Calculated properties

When Ti (Im-3m) is measured, the volume is 17.68 Å³/atom (298 K, diffraction). Within PBEsol, β-Ti is found to have a V/N of 17 Å³ per atom.